Simulation summary

Compound, Symmetry, System, Theory, Remark, Volume [Å³ per atom], expt.
wurtzite GaN, P63mc, -, revPBE, -, 12.0, volume = 11.52 Å³/atom (diffraction)
AuCl3, P21/c, -, DFT (PBEsol), -, 27.6, volume = 26.81 Å³/atom (diffraction)
CaWO4, I41/a, on the r2SCAN structure, AFQMC, "in a supercell of 12 atoms, carried to the infinite crystal by the RPA", 12.9, "volume = 13.04 Å³/atom (298 K, diffraction)"
GdC2, I4/mmm, -, r²SCAN+rVV10, -, 14.3, -